{"compound": "C₂SiTi", "space_group": "P3m1", "method": "DFT (PBEsol)", "atomic volume [Å³/atom]": 11.6}
{"compound": "B₂N₇Sc₅", "space_group": "C2/m", "method": "DFT (PBEsol)", "mass per unit volume [g/cm³]": 3.783, "mean nearest-neighbour distance [Å]": 1.820, "cell parameter a [Å]": 11.48, "cell parameter along the b axis [Å]": 3.001, "c [Å]": 8.805, "β (conventional cell) [deg]": 94.56}
{"compound": "Ga₂Pt₂Y", "space_group": "I4/mmm", "system": "(110) in-plane biaxial strain of -3%", "method": "optB88-vdW", "theoretical VBM–CBM gap [eV]": 0.00}
{"compound": "L12 MnPt3", "space_group": "Pm-3m", "method": "r2SCAN+rVV10", "atomic volume [Å³/atom]": 14.8, "measured": "volume 14.83 Å³/atom (diffraction)"}
{"compound": "ordered Na₀.₅Li₀.₅SbSe₂", "space_group": "Pmm2", "method": "HSE06 hybrid DFT", "theoretical VBM–CBM gap [eV]": 0.47}
{"compound": "Al₃AsSe₃", "space_group": "R3m", "method": "WC", "remark": "doubtful", "DOS within ~0.2 eV of E_F [states/eV per atom]": 0.430}
{"compound": "BaSb₂", "space_group": "P2₁/m", "system": "+3% [010] uniaxial strain, lateral dimensions fixed", "method": "DFT (PBEsol)", "theoretical VBM–CBM gap [eV]": 0.00}
{"compound": "NbAs", "space_group": "I41md", "system": "+2% biaxial strain in the (001) plane", "method": "PET-OMAD-S (machine-learned potential)", "atomic volume [Å³/atom]": 17.5, "measured": "unstrained NbAs (I41md): volume 17.39 Å³/atom (diffraction)"}
{"compound": "Cu3Fe", "space_group": "Fm-3m", "method": "r2SCAN meta-GGA", "theoretical VBM–CBM gap [eV]": 0.00}
{"compound": "Al₂As₂InSb", "space_group": "Cm", "method": "MACE-MPA-0+D3(BJ) (machine-learned potential)", "formation enthalpy [eV per atom]": -0.23}
{"compound": "germanium carbide (GeC)", "space_group": "P3m1", "method": "GFN1-xTB (tight binding)", "atomic volume [Å³/atom]": 12.4}
{"compound": "chalcopyrite silver gallium sulfide", "system": "(001) in-plane biaxial strain of +1%", "method": "DFT (PBE)", "atomic volume [Å³/atom]": 22.5, "measured": "unstrained AgGaS2 (I-42d): volume 21.15 Å³/atom (diffraction)"}